| crystal | space group | case | theory | result | lab value |
|---|---|---|---|---|---|
| InTaSe<sub>2</sub> | P6<sub>3</sub>/mmc | - | r²SCAN | enthalpy of formation -0.74 eV atom⁻¹ | - |
| GeRu<sub>3</sub>O<sub>8</sub> | Pmmm | - | SCAN | site magnetic moment (max.) 0.94 Bohr magnetons; volume magnetization μ<sub>0M</sub> 0.00 T | - |
| Be<sub>2</sub>AlVO<sub>6</sub> | C2 | temperature: 300, grain: 20 | Boltzmann equation in the hybrid HSE06 | orientationally averaged κ<sub>ph</sub> at T = 300 K from the BTE with HSE06 force constants 18.85 W/m·K; κ<sub>L</sub> along the lowest-κ direction at 300 K (HSE06, BTE) 16.48 W/m·K; ratio of maximum to minimum directional lattice thermal conductivity at 300 K from the Boltzmann transport equation with HSE06 1.39; mode-averaged relative phonon linewidth ⟨Γ/ω⟩ (HSE06 + BTE, 300 K) 1.20 %; fractional contribution of the wave-like channel to κ<sub>ph</sub> at T = 300 K (BTE, HSE06 force constants) 2.18 %; isotropically averaged κ<sub>ph</sub> for 20 nm grains at 300 K at the HSE06 level 5.9 W/m·K | - |
| coesite (silica) | - | - | HSE | calculated direct band gap 7.90 eV | SiO2 (P42/mnm): optical gap 8.75 eV (single crystal, 290 K, optical absorption threshold) |